compound; symmetry; case; functional; remark; calculated energy gap [eV]; measured
Sc2InGaN4; Pmmm; -; PBE0; doubtful: the step to a band edge, which was taken from another method's bands, may not hold here; 2.2; -
rutile stannic oxide; -; -; DFT-PBEsol; -; 0.9; band gap = 3.8 eV (rutile, powder, UV-vis-NIR diffuse reflectance)
ordered In0.5Al0.5Sb; P-4m2; at a pressure of 8 GPa; HSE06+D3(BJ); -; 1.4; -
YAuTi2O6; Pmn21; -; PW91; -; 1.3; -
CoAg; P-6m2; uniaxial strain ε = -3.6% along [11-20]; DFT (LDA); -; 0.0; -
Li3Ag3Sn2; R3m; -1% uniaxial strain along [1-100]; DFT-PBE; -; 0.0; -
SiGe2N4; Pm; -; DFT-PBEsol; -; 2.7; -
aluminium nitride (AlN); F-43m; -; HSE06@PBE; -; 4.6; band gap = 5.34 eV (zincblende)